With PET-OMat-S+D3(BJ) (machine-learned potential), we obtain for orthorhombic MnS [#36] (remark: doubtful) an average volume per atom of 21.6 Å3/atom. As measured, MnS (F-43m) has a volume of 21.95 Å³/atom (diffraction).
Calculations on MgO with AM05 yield a me* of 0.34 mₑ.